Crystal & Symmetry & Case & Theory & Remark & Result & experiment \\
\hline
MoS2Se2W & - & two-dimensional (2D) nanosheet & HSE06 & doubtful & CBM depth below vacuum 4.21 eV & - \\
Bi2GeSb2Te7 & P3m1 & neutral tellurium vacancy defect (VTe) (site 7 of 7), 48-atom cell & HSE06 & doubtful: the step to a band edge, which was taken from another method's bands, may not hold here & calculated largest energy gap near the Fermi level 0.585 eV; calculated ε(lowest unoccupied) − ε(highest occupied) 0.585 eV & - \\
4H-SiC & P63mc & B substituting for C (site 2 of 2), 1 in 16 & r²SCAN & doubtful: it includes the strain energy of another functional's geometry & ΔE_sub 2.39 eV & - \\
O5Ta2(010) surface & Cmmm & 6.6 Å film & r²SCAN & doubtful: it includes the strain energy of another functional's geometry & γ_surf 0.87 J/m² & - \\
ordered WS0.5Se1.5 & P3m1 & substitutional chlorine on the selenium site (ClSe) (site 2 of 3), 1 in 12 & PBE+D3(BJ) & doubtful: the cell may not be fully relaxed & ΔE_sub 1.12 eV & - \\
PdSn4 & Ccce & (001) surface, 13.1 Å film & PBE & - & γ_surf 0.62 J/m² & - \\
ordered Ge0.25Sn0.75 & P2/m & - & LDA & - & lattice parameter a 7.678 Å; cell parameter along the b axis 4.430 Å; cell length c 7.707 Å & - \\
MgNi2O4 & I41/a & - & PBEsol & - & lattice parameter a 5.841 Å; cell length c 8.072 Å; crystal density 4.962 g/cc; ⟨d_NN⟩ 1.886 Å; mean nearest-neighbour (NN) distance of magnesium for a coordination number of 4 1.971 Å & - \\
SSeW & P-3m1 & two-dimensional (2D) nanosheet, 1 layer & LDA & doubtful & CBM depth below vacuum 4.25 eV & - \\
HfVSe4 & C2/m & - & PET-OMat-S (machine-learned potential) & doubtful: it includes the strain energy of another functional's geometry & ΔE_f -0.96 eV atom⁻¹ & - \\
GeN4Si2(010) surface & P21/m & 5.9 Å film & PBE+D3(BJ) & - & E_vac − E_VBM 6.20 eV & - \\
AlO6ScY2 & R-3 & - & PW91 & - & calculated band gap E_g 4.40 eV & - \\
Co2MgS4 & Fd-3m & neutral interstitial copper atom (Cu_i), 28-atom cell & PBEsol & doubtful: the moment doesn't fit the electron count, so bands are partly filled on this k-mesh & calculated ε(lowest unoccupied) − ε(highest occupied) 0.000 eV & - \\
CdK2O3Zn & P21 & - & PBEsol & - & ΔE_f -1.30 eV atom⁻¹ & - \\
BaH3NSe6Sr & P-62c & - & r²SCAN & - & ΔE_f -0.58 eV atom⁻¹ & - \\
α-quartz SiO2 & P3121 & (0001) surface, 9.1 Å film & HSE06+D3(BJ) & - & calculated direct gap E_g,dir 5.431 eV & bulk SiO2 (P42/mnm): optical gap = 8.75 eV (single crystal, 290 K, optical absorption threshold) \\
LaCu2Ge2 & I4/mmm & (100) surface, 6.4 Å film & PBE & - & γ_surf 1.28 J/m² & - \\
Bi3S2SbTe4(010) surface & Cm & 6.3 Å film & LDA & - & E_vac − E_VBM 5.12 eV & - \\
N2SnZn & R3m & neutral zinc vacancy defect (VZn), 28-atom cell & LDA & doubtful: the moment doesn't fit the electron count, so bands are partly filled on this k-mesh & total magnetic moment per cell 1.212 Bohr magnetons; maximum site-projected spin moment 0.208 Bohr magnetons & - \\
HfGeO4 & Cmmm & neutral Hf vacancy, 24-atom cell, from the pure elements & MACE-MPA-0+D3(BJ) (machine-learned potential) & - & defect formation enthalpy ΔH_f 15.60 eV & - \\
willemite-II N4Si3 & - & neutral nitrogen vacancy defect (VN), 28-atom cell & LDA & - & total magnetic moment per cell 1 Bohr magnetons; maximum site-projected spin moment 0.188 Bohr magnetons & - \\
MoS2 & - & two-dimensional (2D) nanosheet & HSE06@PBE & - & calculated band gap E_g 2.19 eV & - \\
Cd3Mg2SeTe4(010) surface & Cm & 9.2 Å film & PBE & - & ⟨d_NN⟩ 2.716 Å; extent of the slab's atomic coordinates along the surface normal 7.496 Å; min. internuclear distance 2.555 Å & - \\
NbCo2Al & P4/mmm & (110) surface, 7.9 Å film & PBEsol & - & electronic DOS in a window of about ±0.2 eV centered on the Fermi energy 1.109 states/eV per atom & - \\